With WC, we obtain for an isolated sheet of MoReS$_4$ (+1.6% equibiaxial in-plane strain) an E$_{vac}$ − E$_F$ of 4.46 eV.

With r²SCAN, we obtain for TiAl (R-3m) a mean atomic volume of 16.6 Å³ per atom.

With rev-vdW-DF2, we obtain for Ga$_2$NP (#187) (same cell size and shape as Al$_2$NP) an avg. NN distance r$_{NN}$ of 2.088 angstrom and an average distance from the Ga site to its 3 nearest neighbors of 2.088 angstrom.

With LAK, we obtain for Fe$_2$CoNi (#47) (+3% equibiaxial strain in (100)) an electronic DOS in a window of about ±0.2 eV centered on the Fermi energy of 0.558 states/eV per atom, an average v$_F$ of 4.413 10⁵ m/s, a spin polarization P close to the Fermi level of -57.39 % and a largest local magnetic moment (spin contribution) of 2.957 μ_B.

Calculations on SnMoS$_2$Se$_2$ (#187) with PBE+D3(BJ) yield a mean atomic volume of 20.7 Å³ per atom.

Calculations on Pd$_4$SiGe$_3$ (#146) with PET-OMat-S (machine-learned potential) yield an elastic tensor component C$_{44}$ of 25.17 GPa.

Calculations on Mg$_2$ZnO$_3$ (#156) with HSE06@PBE yield a calculated minimum vertical band gap of 3.839 eV.

With GGA-PBE, we obtain for Ti$_2$Nb$_3$VN$_6$ (#8) (-3% equibiaxial strain in (001)) a longest N bond length in the first coordination shell of 2.460 angstrom and a lattice strain Δd/d$_0$ of the (001) planes of 2.781 %.

Calculations on Pt$_7$NiGe$_2$Si$_6$ (#6) with DFT-LDA yield a length of lattice vector a of 8.101 angstrom, a b lattice parameter of 3.585 angstrom, a c of 8.115 angstrom, a calculated density of 12.27 g/cc, an avg. NN distance r$_{NN}$ of 2.387 angstrom and a cell angle beta (conventional cell) of 93.73 °.

Calculations on GeSiO$_2$S$_2$ (#5) with GGA-PBEsol yield a mean atomic volume of 18.7 Å³ per atom.

Calculations on Y$_2$Ga$_2$AlInN$_6$ (#1) (P1 site ordering, fraction of unlike pairs = 71%) with PET-MAD-S 1.6+D3(BJ) (machine-learned potential) yield a mean atomic volume of 13.6 Å³ per atom.

With revPBE, we obtain for Ba$_4$Hf$_2$ZrTiO$_{12}$ (#107) a calculated minimum vertical band gap of 2.761 eV.

With GGA-PBE, we obtain for GaAlN$_2$ (#156) (+1.5% equibiaxial strain in (11$\bar{2}$0)) a lowest Γ-point phonon frequency excluding acoustic modes (imaginary reported as negative) of 180.4 cm-1, an average ε$_∞$ of 5.253 and a long-wavelength refractive index n$_∞$ averaged over polarisation directions of 2.292. Experiment gives Al0.5Ga0.5N (alloy, P63mc) an electronic permittivity of 4.4 (film, in the basal plane, infrared ellipsometry).

Calculations on Mg4SnSiO8 (P2/m) with rigid-ion Morse (force field) yield a lowest Γ-point phonon frequency excluding acoustic modes (imaginary reported as negative) of -203.3 cm-1.

Calculations on Ga$_4$As$_3$P (#215) with GGA-PBEsol yield an arithmetic mean of the Voigt and Reuss shear moduli of 45.48 GPa, an aggregate Young's modulus Y (VRH) of 112.8 GPa, an elastic tensor component C$_{11}$ of 115.0 GPa, an elastic tensor component C$_{12}$ of 51.19 GPa and an elastic tensor component C$_{44}$ of 57.67 GPa.

With PBE+U, we obtain for rutile-type manganese(II) fluoride (+2.4% equibiaxial strain in (001)) (remark: not the ground state) a largest local magnetic moment (spin contribution) of 4.511 μ_B. In experiments on unstrained MnF2 (rutile, P42/mnm), the ordered moment is 5 μB (for Mn).

With r²SCAN, we obtain for SrCu2S2 (I4/mmm) a m$_h$* (harmonic average over directions) of 1.520 m0, an arithmetic mean of the Voigt and Reuss shear moduli of 28.39 GPa, an aggregate Young's modulus Y (VRH) of 75.87 GPa, an elastic tensor component C$_{11}$ of 152.3 GPa and an elastic tensor component C$_{12}$ of 27.16 GPa.

Calculations on hexagonal iron telluride with PW91 yield an electronic DOS in a window of about ±0.2 eV centered on the Fermi energy of 0.997 states/eV per atom, a spin polarization P close to the Fermi level of -33.00 % and a largest local magnetic moment (spin contribution) of 1.912 μ_B. In experiments on FeTe (P4/nmm), the ordered moment is 2.3 μB (for Fe, approximate).

With DFT-LDA, we obtain for Cd$_3$SeTe$_2$ (#156) (uniaxial strain ∥ [0001]: -1.2%) a mean atomic volume of 31.0 Å³ per atom.

With PBE+U, we obtain for K$_3$MgMn$_2$F$_9$ (#123) a formation energy of -3.21 eV/atom.

With PBE+D3, we obtain for beta-gallium(II) sulfide (+3% equibiaxial strain in (0001)) a strain-induced change in total energy of 14.44 meV per atom and an avg. in-plane stress (+ = tension) of 3.454 GPa.

Calculations on ZrTiS$_4$ (#164) (under +5.4% shear between [0001] and [1$\bar{1}$00]) with PBE+D3(BJ) yield a calculated bandgap of 0.00 eV.

Calculations on an isolated sheet of W$_2$SSe$_3$ (in-plane uniaxial ε = +1.6%, ⊥ shortest lattice translation) with r²SCAN (remark: doubtful) yield an IP of 5.63 eV.

Calculations on TiZr3O8 (C222) with GGA-PBEsol (remark: doubtful: it includes the strain energy of another functional's geometry) yield a formation energy of -3.41 eV/atom.